Calculated properties

monazite-type SrCrO<sub>4</sub>
functional: DFT (r2SCAN)
formation energy per atom: -2.55 eV atom⁻¹
lab value: formation enthalpy = -1435 kJ/mol (monoclinic)

delafossite CoPdO2 [R-3m]
functional: BEEF-vdW
formation energy per atom: -0.82 eV atom⁻¹

Au1 Sc1 [Pm-3m, no. 221]
functional: PBE0
formation energy per atom: -0.81 eV atom⁻¹
lab value: formation enthalpy = -152 kJ/mol

zabuyelite (Li<sub>2</sub>CO<sub>3</sub>)
functional: HSE06+D3
formation energy per atom: -2.02 eV atom⁻¹
lab value: formation enthalpy = -1200 kJ/mol (thermochemical compilation)